Simulation summary

Q: What does DFT (PBEsol) give for antifluorite Na2S [Fm-3m] (at 3 GPa)?
A: The cell parameter a is 6.328 angstrom, the mass density is 2.045 g cm⁻³, the average nearest-neighbor distance is 2.740 angstrom, the minimum first-shell distance around S is 2.740 angstrom, the first-shell S bond distance (max.) is 2.740 angstrom and the volume strain εV is -8.115 %.
In the lab, Na2S (Fm-3m) at ambient pressure shows a = 6.547 Å (diffraction) and a density of 1.86 g/cm³ (298 K).